Formula, Space group, Case, Theory, Remark, Result, observed
BiSbIBr5, -, atomically thin sheet, HSE06@PBE, doubtful, electron affinity 4.1 eV, -
Zr2NiZnAl2, C2/m, "-3% biaxial strain in (001), no Poisson relaxation", optB88-vdW, -, electronic DOS in a window of about ±0.2 eV centered on the Fermi energy 0.682 states/eV per atom, -
HfNI, -, sheet, DFT-LDA, -, average two-dimensional elastic modulus E2D 160.3 N/m, -
PbZnSSe, P3m1, -, PET-OMat-S (machine-learned potential), -, heat of formation -0.5 eV per atom, -
KTaO3, Cmcm, -, DFT (PBEsol), -, V/N 20 A^3/atom, "KTaO3 (Pm-3m): volume 12.69 Å³/atom (298 K, diffraction)"
CoCuSn, P6_3/mmc, -, DFT (PBEsol), -, V/N 14 A^3/atom, -
ordered Si2.5Ge0.5Sb4, Pm, -, PET-OMat-S (machine-learned potential), -, heat of formation 0.4 eV per atom, -
HfCSi, Fdd2, at 1.5 GPa, revTPSS, -, electronic DOS in a window of about ±0.2 eV centered on the Fermi energy 0.241 states/eV per atom, -
Al4N3As, P3m1, -, DFT (PBEsol), -, electronic DOS in a window of about ±0.2 eV centered on the Fermi energy 0.144 states/eV per atom, -
ordered Sn0.5Ge0.25Si0.25, Pmm2, -, revTPSS, -, V/N 27 A^3/atom, -
Mg2InPO2, I4/mmm, -, SevenNet-l3i5 (machine-learned potential), -, heat of formation -1.5 eV per atom, -
ordered Mg0.5Zn0.5O, R3m, "biaxial ε∥ = +0.8%, (0001) plane", GLLB-SC, -, theoretical band gap Eg 3.8 eV, "Mg0.5Zn0.5O (alloy): band gap 4.5 eV (film, metastable solid solution)"
WNbO4, Cmmm, -, revPBE, -, heat of formation -2.1 eV per atom, -
Zn2GeSiN4, P21, +4.5% shear strain between [001] and [010], DFT (r2SCAN), -, mean nearest-neighbor separation 1.840 Å; shortest Ge nearest-neighbour distance 1.834 Å; maximum first-shell bond length around germanium 1.867 Å, -
EuCoPdAl9, P-6m2, -, DFT (PBEsol), -, magnetization M 0.6 μB/atom, -
WO3 (tungsten trioxide), P4/nmm, "biaxial ε∥ = -1.6%, (001) plane", WC, -, strain energy per atom 10.25 meV atom⁻¹; average in-plane stress (tensile positive) -7.372 GPa, -
Mo2N (dimolybdenum nitride), I4_1/amd, -0.75% uniaxial strain parallel to [100], DFT (PBEsol), -, V/N 12 A^3/atom, unstrained Mo2N (I41/amd): volume 11.76 Å³/atom (diffraction)
ordered Sn0.25Ge0.125Si0.625, R3m, "biaxial ε∥ = -1%, (100) plane", PET-OMat-S (machine-learned potential), -, V/N 24 A^3/atom, -
ordered Sc0.6Ga0.2Al0.2N, R3m, -, r2SCAN+rVV10, -, me* 0.41 mₑ, -
Sn2Si3Ge5, R3m, -, DFT (r2SCAN), -, electronic DOS in a window of about ±0.2 eV centered on the Fermi energy 0.036 states/eV per atom, -
ordered Sb2S1.5Te1.5, -, "atomically thin sheet, in-plane strain: +0.5%, biaxial", DFT (PBE), -, me* 0.15 mₑ, -
In6P5As, C222, "+3% biaxial strain in (001), no Poisson relaxation", DFT (PBEsol), -, strain energy per atom 18.75 meV atom⁻¹; average in-plane stress (tensile positive) 3.707 GPa, -
ordered Mg0.25Cd0.25Zn0.5Te, Pm, -, PET-OMAD-S (machine-learned potential), -, frequency of the lowest Γ-point optical mode (negative values denote imaginary frequencies) 27.77 cm⁻¹, -
rock-salt chromium nitride, Fm-3m, -, PET-OMat-S (machine-learned potential), not the ground state, compression modulus 201 GPa, "bulk modulus 257 GPa (powder, 300 K, synchrotron X-ray diffraction in a large-volume press)"